| compound | symmetry | case | theory | remark | result | measured |
|---|---|---|---|---|---|---|
| tetragonal CoNi5 | P4/mmm | +1% equibiaxial strain in (001) | optB86b-vdW | - | net spin moment 0.8 μB/atom | - |
| Rb2CaMgSb2 | P-4m2 | -0.5% uniaxial strain along [001] | r²SCAN | - | strain energy 0.085 meV atom⁻¹; uniaxial normal stress (compression negative) -0.133 GPa | - |
| Ba2SbSiAs | P21/m | - | PBEsol | doubtful | average DOS within approximately ±0.2 eV of the Fermi level 0.199 states/eV per atom | - |
| cubic KTO | - | -1% equibiaxial strain in (110) | PBEsol | - | volume per atom 13 Å^3/atom | unstrained KTaO3 (Pm-3m): volume 12.69 Å³/atom (298 K, diffraction) |